T′-La2CuO4 in I4/mmm, start: r²SCAN+U / DFT (r2SCAN+U) / r²SCAN+U bandgap before the G₀W₀ correction 1.18 eV
Ca3MgNi8O16 in Pm, (10-1) surface / r²SCAN / E_surf 1.37 J/m^2
Pd4Zn2As in P4/mmm / r²SCAN / bulk modulus K 151 GPa
CaMg4SnBi2 in Amm2 / AMSET without the carriers' screening of phonons (r2SCAN's bands fitted to HSE06's, with spin-orbit coupling) / Fröhlich scattering fraction for electrons in the impurity-free crystal at 900 K 91 % / AMSET n-type PF_best/PF_worst at 900 K and the optimal doping for the best axis 8.9 / maximum n-type power factor along the best axis at 900 K (AMSET) 36.5 μW/(cm K²) / electrical conductivity σ calculated with AMSET for 10¹⁹ cm⁻³ electron doping at 900 K 143 S/cm / μe (n = 10¹⁹ cm⁻³, 900 K, AMSET) 36 cm2/V·s
Bi4Ru3IrO14 (10-14) surface in R-3m / r²SCAN / E_surf 1.00 J/m^2
nitratine (NaNO3) in R-3c, gap: own, wavelength: 211, period: 109, width: 33, height: 164 / r2SCAN with the gap of VASP's r2SCAN, with independent particles / n_film(211 nm) 1.80 / film k at 211 nm 1.21
HgCd5O6 in C2/m / QSGW / lowest direct quasiparticle bandgap at the QSGW level 1.20 eV
Be3CoS4 in I-42m, temperature: 300 / HSE (remark: without scattering by spins) / BTE-calculated κ_latt in the direction of easiest heat flow at 300 K (DFT-HSE06) 48.18 W m⁻¹ K⁻¹ / isotropic average of κl at 300 K in the absence of isotopic disorder (HSE06 Boltzmann transport calculation) 47.32 W m⁻¹ K⁻¹ / a-axis lattice thermal conductivity at 300 K (BTE, HSE06) 48.18 W m⁻¹ K⁻¹ / BTE-calculated LTC along the b axis at 300 K using HSE06 48.18 W m⁻¹ K⁻¹ / lattice thermal conductivity along the c axis at 300 K (BTE, HSE06) 42.99 W m⁻¹ K⁻¹
Sr3Pb2Ti6SnO18 in Amm2 / HSEsol / atomic volume 12.0 Å3/atom
ZnIn3N4 (221) surface in P-43m / r2SCAN+rVV10 / E_surf 1.64 J/m^2
HgAsP (121) surface in I212121 / r²SCAN / E_surf 0.37 J/m^2
La2MnHfO6 in P21/c, temperature: 300 / Boltzmann equation in r2SCAN+U (remark: without scattering by spins) / mean phonon thermal conductivity κph at 300 K calculated using r2SCAN with a Hubbard U correction 2.89 W m⁻¹ K⁻¹ / minimum over directions of the lattice thermal conductivity κl at 300 K from Boltzmann transport using r2SCAN with a Hubbard U correction 2.70 W m⁻¹ K⁻¹ / lattice thermal conductivity anisotropy κ_max/κ_min at 300 K (r2SCAN+U, BTE) 1.18
Na4Sn2P2Cl3 in R-3m / r²SCAN / net spin moment 0.00 μ_B/atom
PbGeTeS in R3m / r2SCAN+rVV10 / atomic volume 27.2 Å3/atom
LaY3NiTe4 in R3m / r²SCAN / enthalpy of formation -1.33 eV/atom
BiInSe2 in C2, gap: HSE06, wavelength: 193, period: 100, width: 30, height: 150 / Meep, on r2SCAN with the gap of HSE06 / wire-grid extinction ratio (ER) at λ = 193 nm 20.3 dB / transmission of the wire grid at 193 nm 28 %
Ca3V2O8 in C2/m / HSE / calculated minimum direct band gap 5.33 eV / density 3.41 g/cc / energy above the convex hull of competing phases 10 meV per atom; vs experiment: Ca3V2O8 (II, trigonal, R3c): density 3.177 g/cm³ (X-ray); Ca3V2O8 (R3c): band gap 3.55 eV (powder, UV-vis diffuse reflectance)
OsP2 (osmium diphosphide) in Cmce / rev-vdW-DF2 / net spin moment 0.00 μ_B/atom
wolframite-type scandium tantalate in P2/c / DD-r2SCANH with spin-orbit coupling / DD-r2SCANH minimum direct gap minus fundamental gap 0.00 eV
HgSn6 (001) surface in Cmcm / r2SCAN+rVV10 / IP 4.40 eV
ScInO in R-3m / r²SCAN / CIELAB a* − b* 8.0
SnGeSe2 in R3m / HSE06 with spin-orbit coupling / difference between the direct and fundamental band gaps (HSE06+SOC) 0.00 eV / HSE06 band gap reduction due to spin-orbit coupling 0.05 eV
V2AlC MAX phase in P63/mmc, (20-21) surface / r²SCAN / E_surf 2.44 J/m^2
β-MgPd3 in Pm-3m / r²SCAN / spin polarization of the current (negative for minority spin) 0.00 % / ħω_p (minimum over directions) 5.98 eV / max. eigenvalue of the ωp tensor 5.98 eV / resistivity–MFP product 8.3 10⁻¹⁶ Ω m² / ρλ along the best axis 8.3 10⁻¹⁶ Ω m² / resistivity × electron MFP, worst axis 8.3 10⁻¹⁶ Ω m²